First-principles data

- CaF2 (space group P4_2/mnm): PBEsol lowest optical phonon at the zone centre (negative if imaginary) 41.33 cm⁻¹, mean lattice thermal conductivity at 300 K 7.930 W/(m K), lattice thermal conductivity across the c axis at 300 K 6.554 W/(m K), lattice thermal conductivity along the c axis at 300 K 10.68 W/(m K), mean lattice thermal conductivity at 300 K with a single isotope of each element 7.956 W/(m K) [observed: CaF2 (Fm-3m): thermal conductivity = 9.71 W/(m K) (298 K); CaF2 (cubic, Fm-3m): thermal conductivity = 10 W/(m K); CaF2 (phase not stated): thermal conductivity = 10 W/(m K) (undoped)]
- SrCaRh3Zn (space group R3m): rev-vdW-DF2 density of states within about 0.4 eV of the Fermi level 0.888 states/eV per atom
- ordered AlP0.5Sb0.5 (space group R3m): HSE06 computed band gap 1.04 eV
- ScTiN (space group P3m1): r2SCAN-L formation energy -1.31 eV/atom
- Sc2InAlN4 (space group R-3m), -1.5% biaxial strain in the (0001) plane: rMS-RPBEl volume 10.9 Å³/atom
- SrCdZn2Sn (space group Imm2): N12 volume 23.2 Å³/atom
- NbS2Br2 (space group P-1): rev-vdW-DF2 computed smallest direct gap 1.511 eV
- β-Ga2O3 (space group C2/m): HSE06 computed smallest direct gap 4.198 eV [observed: smallest direct gap = 4.9 eV (β, ARPES)]
- ZrNbN2 (space group P4/mmm), strained +3.38% in shear between [110] and [001]: PBEsol (remark: without LO-TO splitting) highest zone-center phonon 533 cm-1
- eta-AuSn4 (space group Ccce), +0.8% biaxial strain in the (010) plane: PBEsol volume 25.0 Å³/atom [observed: unstrained AuSn4 (Aea2): volume = 24.84 Å³/atom (diffraction)]
- CrPt2 (space group Immm): HSE06 (remark: not the ground state; doubtful; without LO-TO splitting) highest zone-center phonon 224 cm-1
- MgZrN2 (space group R-3m), at 5 GPa: sX-LDA computed band gap 1.71 eV
- Sr2AsCl (space group R-3m): r²SCAN static dielectric constant 12.9
- PS (space group C2/c): vdW-DF-C09 lowest optical phonon at the zone centre (negative if imaginary) -32.78 cm⁻¹
- CoAl2 (space group P4/mmm): SG4 bulk modulus 132 GPa
- ordered GaSb0.75P0.25 (space group P-43m): PBEsol formation energy -0.14 eV/atom
- ordered ZrHf0.75Ti0.25Ge (space group I-42m): r²SCAN (remark: without LO-TO splitting) highest zone-center phonon 281 cm-1
- ordered Ga0.8Al0.2N (space group R3m): r²SCAN computed band gap 2.51 eV [observed: Ga0.8Al0.2N (alloy, P63mc): optical gap = 3.88 eV (film, 298 K, n-type, on sapphire, transmission cut-off near 320 nm, optical transmission)]
- TeO3 (space group P6_322): revPBE0 computed band gap 2.60 eV [observed: TeO3 (VF3-type rhombohedral (phase I, beta-TeO3), R-3c): band gap = 3.25 eV (powder)]
- rock-salt InAs: LDA volume 22.1 Å³/atom [observed: InAs (F-43m): volume = 27.79 Å³/atom (diffraction)]
- Y2SSe2 (space group Immm), biaxially strained by -1.5% in the (100) plane: r²SCAN longest distance from Y to its first shell of neighbours 2.841 Å, strain normal to the (100) plane 0.555 %
- ordered Mg0.6Zn0.4 (space group Immm): rMS-RPBEl volume 19.8 Å³/atom
- LiCd2Ti6C3 (space group Cm): vdW-DF-C09 (remark: doubtful: it includes the strain energy of another functional's geometry) formation energy -0.58 eV/atom
- Ta3Ir5 (space group Amm2), at 12 gigapascals: r²SCAN density of states within about 0.2 eV of the Fermi level 0.496 states/eV per atom